{"compound": "Sc2TeS", "space_group": "R-3m", "method": "HSE06 hybrid DFT", "computed energy gap [eV]": 0.00}
{"compound": "tetragonal Cu1 F1 Sr1 Te1", "space_group": "P4/nmm, tetragonal", "system": "+1.2% uniaxial deformation along [100]", "method": "r²SCAN+SOC", "computed energy gap [eV]": 1.63}
{"compound": "LiAsSe2", "space_group": "R3m", "method": "HSE06 hybrid DFT", "computed energy gap [eV]": 1.03, "experiment": "LiAsSe2 (Cc): band gap = 1.11 eV (powder)"}
{"compound": "Cs2YLuS4", "space_group": "P-3m1", "method": "HSE12", "computed energy gap [eV]": 3.42}
{"compound": "3R-MoSSe", "space_group": "R3m", "system": "at 6 GPa", "method": "DD-RSH-CAM", "computed energy gap [eV]": 0.93, "experiment": "MoSSe (P3m1): band gap = 1.96 eV (film, 1 layer, 13 K, scanning tunnelling spectroscopy)"}
{"compound": "monoclinic Au1 P1 S2", "space_group": "Cm, monoclinic", "system": "+2.4% uniaxial deformation along [001]", "method": "HSE06+D3", "computed energy gap [eV]": 0.94}
{"compound": "orthorhombic Al1 Ga1 N1 P1", "space_group": "Pmc21, orthorhombic", "system": "pressure: 9 GPa", "method": "HSE06 hybrid DFT", "computed energy gap [eV]": 1.18}
{"compound": "monoclinic Cu2 K2 S4 Th1", "space_group": "C2/m, monoclinic", "system": "pressure: 3 GPa", "method": "HISS", "computed energy gap [eV]": 2.24, "experiment": "Cu2 K2 S4 Th1 (C2/m) at ambient pressure: band gap = 2.17 eV (optical measurement)"}